NO2 in P-1, at 4.5 GPa | r²SCAN+D3(BJ) (remark: doubtful) | mean electron effective mass 2.41 electron masses
Cu5AgNi2 in I4/mmm | DFT (r2SCAN) | elastic constant C33 193.6 GPa | elastic constant C44 89.40 GPa | Poisson's ratio (Hill average) 0.350 | longitudinal speed of sound in a polycrystal 5.015 km/s | transverse speed of sound in a polycrystal 2.408 km/s | elastic Debye temperature 353.3 K
Ni5Au3In4 in P3m1 | DFT (LDA) | density of states within about 0.4 eV of the Fermi level 0.651 states/eV per atom
cubic CsCdCl3 in Pm-3m | MACE-MPA-0 (machine-learned potential) | volume 30.5 Å³ per atom [experimental value: volume = 28.12 Å³/atom (diffraction)]
Pb4Se3Te, sheet | HSEsol | calculated smallest direct gap 1.533 eV
beta-Pt2Si | DFT-PBEsol | density of states within about 0.2 eV of the Fermi level 0.203 states/eV per atom
Hg2ZnTe3 in P-3m1 | LAK | density of states within about 0.2 eV of the Fermi level 0.607 states/eV per atom
Fe5PdNi6 in Cmmm, -1.5% uniaxial strain along [100] | DFT-PBEsol | longest distance from Ni to its first shell of neighbours 2.606 Å | mean transverse strain 0.599 %
AlIn3N3As in Pm | rev-vdW-DF2 | density of states within about 0.2 eV of the Fermi level 0.104 states/eV per atom
MnBi2AlO6 in R3 | DFT-PBEsol (remark: without LO-TO splitting) | highest zone-center phonon frequency 662 cm⁻¹
Sn in P63/mmc | optB88-vdW | bulk modulus 33 GPa [experimental value: Sn (β (body-centered tetragonal), I41/amd): bulk modulus = 57 GPa]
CaRhAs in P213, 2 GPa | DFT (r2SCAN) | lattice constant a 6.321 Å | density 5.730 g/cm³ | mean distance to the nearest neighbour 2.573 Å | shortest distance from Ca to its first shell of neighbours 3.067 Å | longest distance from Ca to its first shell of neighbours 3.877 Å | change in volume -2.139 %
CuInSi2O6 in R3, +0.5% biaxial strain in the (0001) plane | M06-SX | calculated smallest direct gap 3.170 eV
Mg3Zn4Te7 in Cm | DFT (r2SCAN) | transverse speed of sound in a polycrystal 1.994 km/s | elastic Debye temperature 211.9 K
MgZnSe2 in P3m1 | HSE06@PBE | calculated band gap 2.64 eV
BaAl2ZrO6 in R32 | GW (G0W0@r²SCAN) | calculated band gap 4.92 eV